First-principles data

Formula & Symmetry & Case & Theory & Theoretical band gap [eV] & experiment \\
\hline
Y2ScAg3 & P4/mmm & on the lattice of Y2ScCu3 & HSE06 & 0.0 & - \\
WMo2Se2Te4 & P-6m2 & -3% biaxial strain in the (0001) plane & LDA & 0.3 & - \\
NaNO2 & Amm2 & - & LAK & 1.6 & NaNO2 (Imm2): optical gap 3.22 eV (77 K, optical absorption onset) \\
MgPt6Pd & Fm-3m & - & SG4 & 0.0 & - \\